Formula; Symmetry; Case; Theory; Remark; Volume [Å³/atom]; measured
FePtNi2; Pmm2; -; vdW-DF; -; 13; -
AlGa₅N₆; R3; -; PBEsol; -; 11; -
GaIn₂As₃; I4̄m2; +1.5% biaxial strain in the (001) plane; PBEsol; -; 27; -
rock-salt ZrN; Fm-3m; +1.5% biaxial strain in the (001) plane; MACE-MPA-0 (machine-learned potential); -; 13; unstrained ZrN (Fm-3m): volume 11.99 Å³/atom (diffraction)
Hf₂Si₂PI; P4mm; +2% uniaxial strain along [001]; SevenNet-0 (machine-learned potential); doubtful: it relaxed to a cell whose proportions differ from the given one's by over 8%; 21; -
BiAlSr₂O₆; Fm3̄m; at 9 GPa; MACE-MPA-0 (machine-learned potential); -; 12; -
ordered In₀.₈Ga₀.₂P₀.₆As₀.₄; R3m; -2.4% biaxial strain in the (0001) plane; GFN1-xTB (tight binding); -; 25; -
Si3C; P-4m2; +3.6% biaxial strain in the (001) plane; LDA; -; 15; -